DFT results

Crystal, Symmetry, System, expt., Theory, Remark, Result
beta-Al2Ca3N4, -, uniaxially strained by -1% along [001], "unstrained Al2Ca3N4 (C2/c): volume 13.42 Å³/atom (293 K, diffraction)", DFT-PBE, -, atomic volume 13.5 Å³ per atom
Mn2CdSiO6, No. 164, -, -, DFT (LDA), not the ground state, net magnetic moment μ 0.80 Bohr magnetons per atom
PtNi, No. 166, "+2.4% [0001] uniaxial strain, lateral dimensions fixed", -, DFT-PBEsol, -, ⟨dNN⟩ 2.642 Å; minimum first-shell coordination distance d_min of Ni 2.642 Å; maximum first-shell bond length around nickel 2.679 Å
Ni3CoSi8, No. 65, -, -, DFT-PBE, -, theoretical density 4.830 g/cm^3; ⟨dNN⟩ 2.323 Å; a 7.646 Å; b lattice parameter 10.79 Å; unit cell dimension c 3.830 Å; average of the 8 shortest interatomic distances from the Co site 2.316 Å